DFT (r2SCAN) predicts that Ac₂AgLiO₄ in P2₁, No. 4 has a volume of 15.5 Å³/atom.
DFT (PBEsol) gives B₂MoOs in Imm2, No. 44 a volume of 10.6 Å³/atom.
DFT (r2SCAN) gives NSZr in R3̄m, No. 166 a volume of 15.9 Å³/atom.
DFT (r2SCAN) gives CaGe₃Y₃ in R3c, No. 161 a volume of 25.1 Å³/atom.
hybrid DFT (HSE06) predicts that Al₇EuInMn₃Te₁₆ in P1, No. 1 has a volume of 33.6 Å³/atom.
r2SCAN+rVV10 predicts that As₃O₆Sb in P4₃32, No. 212 has a volume of 16.3 Å³/atom.
DFT (r2SCAN) predicts that LiY4ZnSi2 in I4/mcm has a volume of 23.7 Å³/atom.
DFT (r2SCAN) gives C₅Sc₇ in C2/m, No. 12 a volume of 14.2 Å³/atom.
DFT (r2SCAN) gives Ni4O3 in P4/mmm a volume of 9.3 Å³/atom.
hybrid DFT (HSE06) predicts that C₃N₆Y₂ in C2/m, No. 12 has a volume of 12.8 Å³/atom.
r2SCAN+rVV10 gives Co₂MoSi₂Ti in Pmn2₁, No. 31 a volume of 12.4 Å³/atom.
HSE06+D3 predicts that HfS₄Sn in P2/m, No. 10 has a volume of 21.7 Å³/atom.
DFT (r2SCAN) predicts that Ge₁₆Hf₇O₄₈Si in P2, No. 3 has a volume of 13.7 Å³/atom.
r2SCAN+rVV10 predicts that C₁₆Hf₂₀InSb₈ in P3̄m1, No. 164 has a volume of 17.1 Å³/atom.
DFT (r2SCAN) gives LaMgSe₃TeY in Pnma, No. 62 a volume of 31.8 Å³/atom.
r2SCAN+U+rVV10 predicts that CuN₂O₆ in I4₁/a, No. 88 has a volume of 14.6 Å³/atom. Experimentally, CuN2O6 (Pmn21) has a volume of 12.92 Å³/atom (diffraction).
DFT (r2SCAN) gives Ca₄O₁₉Ta₆ in I23, No. 197 a volume of 13.7 Å³/atom.
DFT (r2SCAN) predicts that CaPdC3 in P6/mmm has a volume of 13.7 Å³/atom.
r2SCANh gives As₂LaLi₃ in P3̄m1, No. 164 a volume of 19.3 Å³/atom.
MS2 predicts that Ga₄Pt₅Y₂ in P3̄m1, No. 164 has a volume of 18.2 Å³/atom.
DFT (r2SCAN) gives O₄Sr₅Te in I4̄, No. 82 a volume of 21.9 Å³/atom.
DFT (r2SCAN) predicts that Hf₈N₁₂Ra₃ in P321, No. 150 has a volume of 15.2 Å³/atom.
DFT (r2SCAN) predicts that Co₂Fe₃Y in P6/mmm, No. 191 has a volume of 14.5 Å³/atom.
DFT (r2SCAN) gives BaNb2WO6 in P-62m a volume of 14.7 Å³/atom.
DFT (r2SCAN) gives CaFNaO₄SiSr in Ima2, No. 46 a volume of 12.3 Å³/atom.
hybrid DFT (HSE06) predicts that OPdTeTh in P4/nmm, No. 129 has a volume of 19.1 Å³/atom.
DFT (r2SCAN) predicts that ClGaH₂O₂ in C2/c, No. 15 has a volume of 16.1 Å³/atom.
DFT (r2SCAN) gives Ni4Zn4As4H in Cm a volume of 13.8 Å³/atom.
DFT (r2SCAN) gives BaHf6Ta2Sb4S24 in P-1 a volume of 25.7 Å³/atom.
DFT (r2SCAN) predicts that FeHfN₂ in P3m1, No. 156 has a volume of 11.9 Å³/atom.
r2SCAN+U predicts that MoO₆Te in P1̄, No. 2 has a volume of 12.1 Å³/atom.
r2SCAN+rVV10 gives ScTe in P42/mcm a volume of 25.2 Å³/atom. In the lab, ScTe (P63/mmc) shows a volume of 24.71 Å³/atom (293 K, diffraction).